crystal, symmetry, system, theory, remark, result, experimental value
SnSi3CGe3, "R3m, no. 160", "neutral vacant Ge site, 32 atoms/cell", SCAN, -, theoretical energy of the lowest unoccupied state relative to the highest occupied state 0.000 eV, -
Pb3C2Ge, "P3m1, no. 156", "neutral vacant Ge site, vs. pure elements, 24 atoms/cell", rSCAN, doubtful: it includes the strain energy of another functional's geometry, formation enthalpy -1.27 eV, -
AgAuTa6, "Pm-3, no. 200", "Cu on the Ag site, 1 of 4 replaced", PBEsol, -, substitution energy -0.53 eV, -
Al2InN3, "Pm, no. 6", -, PBE, -, mean separation ⟨d⟩ between indium and its 4 closest neighbors 2.141 Å, -
InY3P4, "Pm-3m, no. 221", -, SevenNet-0 (machine-learned potential), -, cell volume per atom 22.9 Å^3/atom, -
SnHf2S3O3, -, ultrathin sheet, PBEsol, doubtful, E_vac − E_VBM 5.82 eV, -
cubic cobalt diselenide, "Pa-3, no. 205", -, PET-OMat-S (machine-learned potential), -, cell volume per atom 16.8 Å^3/atom, volume 16.76 Å³/atom (diffraction)
Hf2SnSiO8, I-4m2, "Ga substituting for Si, 1 in 4", PET-OMat-S (machine-learned potential), -, substitution energy 4.40 eV, -
BiSbTe3, "R3m, no. 160", "ultrathin sheet, 2 monolayers", r2SCAN+D4, -, mh* (harmonic average over directions) 0.728 m_0, -
GeSiN2O, "P1, no. 1", "Sb on the Ge site, 1 of 7 replaced", PBEsol+D3(BJ), -, total spin magnetic moment of the cell 1 μB; highest spin moment of any atom 0.218 μB, -
Zn3Mg3Hg2S4Se4, "P1, no. 1", -, HSE06@PBE, -, theoretical energy gap 2.02 eV, -
ZnBeSe2, "R3m, no. 160", "neutral Be on the Zn site, vs. pure elements, 28 atoms/cell", r2SCAN, -, formation enthalpy -0.29 eV, -